{"compound": "B1 silver chloride(001)", "system": "10.9 Å film", "method": "r2SCAN", "surface energy per unit area [J/m^2]": 0.22}
{"compound": "W2Cr5", "space_group": "C2/m", "system": "(110) surface, 12.0 Å film", "method": "r2SCAN", "remark": "doubtful", "surface energy per unit area [J/m^2]": 3.68}
{"compound": "CdPbSeTe(11-20)", "space_group": "#160", "system": "6.5 Å film", "method": "PBE", "surface energy per unit area [J/m^2]": 0.17}
{"compound": "MgZnSe2", "space_group": "R3m", "system": "(11-20) surface, 8.3 Å film", "method": "PBE", "surface energy per unit area [J/m^2]": 0.36}
{"compound": "C54-titanium disilicide(001)", "system": "8.5 Å film", "method": "PBEsol", "surface energy per unit area [J/m^2]": 2.17}
{"compound": "InBiAsSb(11-20)", "space_group": "#160", "system": "6.2 Å film", "method": "PBE", "surface energy per unit area [J/m^2]": 0.31}
{"compound": "CuMn(10-10)", "space_group": "#166", "system": "4.2 Å film", "method": "PET-MAD-S 1.6 (machine-learned potential)", "surface energy per unit area [J/m^2]": 2.29}
{"compound": "TlCsClI(110)", "space_group": "#99", "system": "10.3 Å film", "method": "WC", "remark": "doubtful: it includes the strain energy of another functional's geometry", "surface energy per unit area [J/m^2]": 0.10}
{"compound": "ordered Hf0.5Zr0.5O2(001)", "space_group": "#14", "system": "8.0 Å film", "method": "PBE", "remark": "doubtful: it includes the strain energy of another functional's geometry", "surface energy per unit area [J/m^2]": 1.49}
{"compound": "TaGeSi", "space_group": "P3212", "system": "(0001) surface, 4.4 Å film", "method": "PBE", "surface energy per unit area [J/m^2]": 1.81}
{"compound": "Ga3PAs2", "space_group": "P3m1", "system": "(11-20) surface, 7.9 Å film", "method": "PBE", "surface energy per unit area [J/m^2]": 0.59}
{"compound": "fluorite-type cobalt disilicide(111)", "system": "15.3 Å film", "method": "RPBE", "remark": "doubtful: it includes the strain energy of another functional's geometry", "surface energy per unit area [J/m^2]": 1.29}
{"compound": "Ni2Cu3", "space_group": "C2/m", "system": "(100) surface, 10.8 Å film", "method": "EAM (force field)", "surface energy per unit area [J/m^2]": 2.80}
{"compound": "hexagonal close-packed lithium(0001)", "system": "20.0 Å film", "method": "revPBE", "remark": "doubtful: it includes the strain energy of another functional's geometry", "surface energy per unit area [J/m^2]": 0.49}
{"compound": "Na3As-type lithium phosphide(11-20)", "system": "4.2 Å film", "method": "PBE", "surface energy per unit area [J/m^2]": 0.58}
{"compound": "platinum(001)", "system": "21.8 Å film", "method": "SevenNet-l3i5 (machine-learned potential)", "surface energy per unit area [J/m^2]": 1.63, "expt.": "Pt (Fm-3m): mean surface energy = 2.49 J/m² (by extrapolating the liquid's surface tension to 0 K)"}
{"compound": "alpha-cristobalite SiO2", "space_group": "P41212", "system": "(100) surface, 10.1 Å film", "method": "PW91", "remark": "doubtful: it includes the strain energy of another functional's geometry", "surface energy per unit area [J/m^2]": 1.92, "expt.": "SiO2 (phase not stated): mean surface energy = 0.2577 J/m² (powder, filler surface in air, sum of dispersion and polar components, gravimetric wetting measurement)"}
{"compound": "pseudobrookite-type magnesium dititanate(001)", "system": "15.0 Å film", "method": "PBEsol", "surface energy per unit area [J/m^2]": 1.29}
{"compound": "MgZnO2", "space_group": "R3m", "system": "(11-20) surface, 8.1 Å film", "method": "SevenNet-0 (machine-learned potential)", "surface energy per unit area [J/m^2]": 1.12}
{"compound": "ordered NbAs0.5P0.5(010)", "space_group": "#44", "system": "5.1 Å film", "method": "PET-OMat-S (machine-learned potential)", "surface energy per unit area [J/m^2]": 2.36}
{"compound": "RuMo(11-20)", "space_group": "#187", "system": "5.5 Å film", "method": "SevenNet-0 (machine-learned potential)", "surface energy per unit area [J/m^2]": 2.88}
{"compound": "NiPtGe2(100)", "space_group": "#31", "system": "5.4 Å film", "method": "optB86b-vdW", "remark": "doubtful: it includes the strain energy of another functional's geometry", "surface energy per unit area [J/m^2]": 1.56}
{"compound": "In3As2Sb(100)", "space_group": "#119", "system": "6.6 Å film", "method": "PET-OMAD-S (machine-learned potential)", "surface energy per unit area [J/m^2]": 0.50}
{"compound": "AlInO3(10-10)", "space_group": "#194", "system": "8.5 Å film", "method": "PBEsol", "surface energy per unit area [J/m^2]": 1.05}